Simulation summary

* AgIn₃K₂Se₆ (space group C2/c): r²SCAN+D4 lattice constant a 11.714 angstrom, b-axis length 11.704 angstrom, lattice parameter c 21.333 angstrom, β 98.13 degrees
* orthorhombic GeS (space group Pnma): LAK lattice constant a 11.385 angstrom, b-axis length 3.615 angstrom, lattice parameter c 4.783 angstrom; vs measured: a = 10.44, b = 3.65, c = 4.3 Å (diffraction, on the paper's own axes)
* K3GdF6 (space group P21/c): PBE lattice constant a 6.445 angstrom, b-axis length 6.686 angstrom, lattice parameter c 11.172 angstrom, β 124.24 degrees; vs measured: a = 6.376, b = 6.592 Å (single crystal, single-crystal X-ray diffraction, on the paper's own axes)
* Gd₅Si₃ (space group P6₃/mcm): RPBE lattice constant a 8.666 angstrom, lattice parameter c 6.465 angstrom; vs measured: a = 8.51, c = 6.39 Å (Mn5Si3 type)